| Compound | Symmetry | Case | lab value | Method | Remark | Result |
|---|---|---|---|---|---|---|
| ScTlTe2O8 | P-3m1 | - | - | rSCAN | - | theoretical min. direct gap 3.523 eV |
| MnPd2 | Cmcm | - | - | MACE-MPA-0 (machine-learned potential) | not the ground state | lowest optical phonon frequency at Γ (imaginary shown as negative) 15.11 cm^-1 |
| TiAu4 | I4/m | (001) biaxial strain, ε = -2% | - | r2SCAN+rVV10+SOC | doubtful: the average over energy may be far from the value at the Fermi level itself, and can even change the other way | average DOS within approximately ±0.2 eV of the Fermi level 0.558 states/eV per atom |
| CaSnCl4 | C2/m | - | - | r2SCAN+rVV10 | - | mean atomic volume 28.4 Å^3/atom |
| Hf2Zr2Se7Te | Cm | at 1.5 GPa | - | HSE06+D3(BJ) | doubtful: the gap is so narrow that the bands may be crossed or inverted | theoretical band gap 0.06 eV |
| Nb8Ta3AlMo4 | Pm-3m | - | - | MACE-MPA-0 (machine-learned potential) | - | mean atomic volume 17.3 Å^3/atom |
| ZnHfN2 | P3m1 | - | - | B3PW91 | - | mean atomic volume 12.1 Å^3/atom |
| Ti5Al2C3 | R-3m | (11-20) biaxial strain, ε = +1% | - | r2SCAN | - | mean atomic volume 13.4 Å^3/atom |
| low quartz (SiO2) | - | - | SiO2 (P42/mnm): optical gap = 8.75 eV (single crystal, 290 K, optical absorption threshold) | RS-DDH | - | theoretical min. direct gap 10.45 eV |
| HfRuGe | Pnma | - | - | PET-OMat-S (machine-learned potential) | - | bulk elastic modulus 174 GPa |
| PdNi8CuSn2 | P3m1 | - | - | MACE-MPA-0 (machine-learned potential) | - | formation energy -0.01 eV atom⁻¹ |
| GaAl4N2As3 | I-4m2 | - | - | r2SCAN | - | cell parameter a 3.666 Å; lattice parameter c 25.06 Å; ρ_calc 4.243 g/cc; mean nearest-neighbour distance 2.164 Å; shortest As–neighbor distance in the first coordination shell 2.368 Å; longest As bond length in the first coordination shell 2.384 Å |
| La4Ni6Au2SiGe7 | I-42m | +2% biaxial strain in the (001) plane | - | HSE06 | doubtful | strain energy 7.305 meV per atom |
| Fe3Pd8 | C2/m | - | - | r2SCAN | - | formation energy -0.16 eV atom⁻¹ |
| SrCaNI | P63mc | - | - | HSE06 | - | mean atomic volume 24.8 Å^3/atom |
| PtPd2Cu9 | I4/mmm | I4/mmm order with 56% unlike pairs | - | EAM (force field) | - | mean atomic volume 12.3 Å^3/atom |
| FeAsO4 | C2 | keeping the FePO4 lattice | unstrained FeAsO4 (P21/c): ordered moment = 4.01 μB (for Fe, 4.2 K, time-of-flight neutron powder diffraction) | PBEsol | - | maximum spin magnetic moment on a single atom 3.884 μB |
| ordered Ga0.5Al1.5BN3 | P3m1 | at a pressure of 2.5 GPa | - | HSE06@PBE | - | theoretical band gap 5.10 eV |
| ZnV2Se4 | C2/m | (001) biaxial strain, ε = +1.5% | - | PET-OMAD-S (machine-learned potential) | - | mean atomic volume 18.2 Å^3/atom |
| Ca2Au4GaGe3 | P-4m2 | at a pressure of 8 GPa | - | PBEsol | - | mean atomic volume 18.5 Å^3/atom |
| LaYAl2 | Amm2 | - | - | HSE06 | - | theoretical band gap 0.00 eV |
| tetragonal Cr2B | - | - | volume = 9.67 Å³/atom (diffraction) | HSE06 | - | mean atomic volume 9.0 Å^3/atom |
| Sr6SSe3Te2 | C2/m | - | - | SevenNet-l3i5 (machine-learned potential) | - | bulk elastic modulus 37 GPa |
| Ru4Pd4Ni | I4/mmm | keeping the Fe4Pd4Ni lattice | - | r2SCAN | - | average DOS within approximately ±0.2 eV of the Fermi level 1.294 states/eV per atom |